Simulation summary

PBEsol run on Cu₃Co₄Ni₅ (No. 25), under 15 GPa finished: average volume per atom = 10 Å³/atom
PBEsol run on Zr₄BN₃ (No. 221), under 4 GPa finished: average volume per atom = 12 Å³/atom
MACE-MPA-0 (machine-learned potential) run on La₂Ru₃Pd₄ (No. 69) finished: average volume per atom = 19 Å³/atom
SevenNet-0 (machine-learned potential) run on Ti₂MnCoSb₂ (No. 160) finished: average volume per atom = 17 Å³/atom
PBEsol run on AlTaNb₂W₄ (No. 12) finished: average volume per atom = 16 Å³/atom
r²SCAN run on CaRhPdGe₂ (No. 119) finished: average volume per atom = 18 Å³/atom
HSE06+D3 run on C₂₀H₈S₂ (No. 14), under 2 GPa finished: average volume per atom = 10 Å³/atom; vs expt.: C20H8S2 (P21/c) at ambient pressure: volume = 10.75 Å³/atom (173 K, diffraction)
SCAN+rVV10 run on PbRu2S6 (P-31m), at 4 GPa finished: average volume per atom = 18 Å³/atom
PBEsol run on SnSi₇C₂Ge₆ (No. 160), (0001) plane strained biaxially by +1.6% finished: average volume per atom = 20 Å³/atom
LDA run on Pb₂ScBiO₆ (No. 225) finished: average volume per atom = 14 Å³/atom
vdW-DF-cx+U run on CdZnTe2 (R3m), -3% biaxial strain in the (0001) plane finished: average volume per atom = 30 Å³/atom
PBEsol run on PbMn₂N₃ (No. 63) finished: average volume per atom = 13 Å³/atom
PBEsol run on R-niobium(V) oxide, +2.4% uniaxial deformation along [001] finished: average volume per atom = 14 Å³/atom; vs expt.: unstrained Nb2O5 (C2/m): volume = 14.64 Å³/atom (diffraction)
r²SCAN run on Mg₃Y₂Co₂ (No. 65) finished: average volume per atom = 22 Å³/atom
MACE-MPA-0 (machine-learned potential) run on LuAgP₂ (No. 129) finished: average volume per atom = 18 Å³/atom
EAM (force field) run on CoPt (No. 51), under 20 GPa finished: average volume per atom = 12 Å³/atom; vs expt.: CoPt (P4/mmm) at ambient pressure: volume = 13.34 Å³/atom (diffraction)
N12 run on CaHg₃STe₃ (No. 38) finished: average volume per atom = 35 Å³/atom
r²SCAN run on HfZrNi₄Si₄ (No. 65) finished: average volume per atom = 13 Å³/atom
r²SCAN run on Mg3MnO4 (Pmmm), +1.6% biaxial strain in the (010) plane finished: average volume per atom = 10 Å³/atom
r2SCAN+D3(BJ) run on Ge₂S₃H₂ (No. 148), (0001) plane strained biaxially by -1.5% finished: average volume per atom = 20 Å³/atom
HSE06+D3(BJ) run on C10H8Br2Cl2N2Pt (P-1), at 2 GPa finished: average volume per atom = 12 Å³/atom; vs expt.: C10H8Br2Cl2N2Pt (P-1) at ambient pressure: volume = 13.07 Å³/atom (150 K, diffraction)
PET-MAD-S 1.6 (machine-learned potential) run on HfTaGaC (No. 164) finished: average volume per atom = 15 Å³/atom
OFR2 run on NaCl-type tin(II) telluride, -0.8% uniaxial deformation along [001] finished: average volume per atom = 31 Å³/atom; vs expt.: unstrained SnTe (Fm-3m): volume = 31.11 Å³/atom (diffraction)
r²SCAN run on LaYNi₂Ge₄ (No. 38), (001) plane strained biaxially by -0.75% finished: average volume per atom = 18 Å³/atom
r²SCAN run on Ag₂GeS₃ (No. 36), (100) plane strained biaxially by +2.4% finished: average volume per atom = 23 Å³/atom; vs expt.: unstrained Ag2GeS3 (Cmc21): volume = 22.06 Å³/atom (diffraction)
SOGGA11 run on BaZnPb₂ (No. 139) finished: average volume per atom = 31 Å³/atom
PBEsol run on Cs₂SiH₆ (No. 225), +2% uniaxial deformation along [001] finished: average volume per atom = 16 Å³/atom
r²SCAN run on LaLuP₂ (No. 166) finished: average volume per atom = 24 Å³/atom
PBEsol run on In₅GaAlP₇ (No. 160) finished: average volume per atom = 24 Å³/atom
PBEsol run on Pb₃P₂Se₆ (No. 147) finished: average volume per atom = 28 Å³/atom
PBEsol run on ZrTi₂Pd₅ (No. 44) finished: average volume per atom = 16 Å³/atom
PBEsol run on ordered Si₀.₅Ge₀.₅ (No. 115), (100) plane strained biaxially by +1% finished: average volume per atom = 22 Å³/atom